According to r2SCAN meta-GGA, K$_{2}$Hg$_{3}$S$_{4}$ (Ibam, no. 72) has a volume of 27 Å3/atom.
At the r2SCAN meta-GGA level, MgSiF$_{6}$ (P312, no. 149) shows a volume of 11 Å3/atom.
According to DFT (PBE), Ca$_{2}$CdP$_{2}$ (Cmc2$_{1}$, no. 36) has a ρ of 3.52 g/cm3, a decomposition energy (negative if stable) of -40 meV atom⁻¹ and a cohesive energy of 3.24 eV per atom.
When VS (phase not stated) is measured, the density is 4.89 g/cm³. According to r2SCAN+rVV10, VS (Pmmn, no. 59) has a ρ of 4.39 g/cm3, a decomposition energy (negative if stable) of 112 meV atom⁻¹ and a cohesive energy of 5.23 eV per atom.
According to r2SCAN+rVV10, CaPb$_{2}$Te$_{3}$ (R$\bar{3}$c, no. 167) has a heat of formation of -0.9 eV per atom.
When K2O2 (Cmce) is measured, the volume is 19.10 Å³/atom (diffraction). At the r2SCAN+rVV10 level, K2O2 (Cmce) shows a volume of 18 Å3/atom.
According to DFT (PBE), Ag$_{3}$NiTeF$_{3}$ (P6$_{3}$22, no. 182) has a maximum magnetic moment on an individual atom of 1.63 μ_B, a saturation magnetic polarisation J$_{s}$ of 0.16 T and an energy change from FM to the most stable non-FM ordering of 0.0 meV per magnetic atom.
According to r2SCAN meta-GGA, BaI$_{2}$ (P$\bar{3}$m1, no. 164) has a computed E$_{gap}$ of 4.2 eV.